Formula  Symmetry  Case  Theory  Cell volume per atom [Å³/atom]  experimental value
ZrNi2Si2  I4/mmm  -0.75% biaxial strain in the (110) plane  GAM  12.9  unstrained ZrNi2Si2 (I4/mmm): volume 13.61 Å³/atom (diffraction)
Ca₅Sb₂OTe  P4/mmm  -  r2SCAN+rVV10  27.0  -
LaYO2  R-3m  at 1.5 GPa  PBEsol  20.1  -
Sr₂SiO₄  I4/mmm  -  WC  12.0  -
L10 VIr  P4/mmm  -  TPSS  13.7  volume 13.79 Å³/atom (diffraction)
ordered In₀.₅Ga₀.₅Se₀.₇₅Te₀.₂₅  Cm  (100) plane strained biaxially by +1%  rVV10  30.0  -
IrNaF₆  R3̄m  -  HSE06  14.2  -
Rb₂GeSeTe  P2₁/m  -  r2SCAN  40.6  -
ordered Cd₀.₂₅Hg₀.₂₅Zn₀.₅Te  R3m  -  r2SCAN+D3(BJ)-ATM  31.4  -
Be₅HgCdS₇  R3m  -  r2SCAN  17.2  -
Sn₂GaAuBa  I4mm  -  HSE06  26.2  -
PbSnGe₂  Pmc2₁  (001) plane strained biaxially by +1.6%  HSE06  31.0  -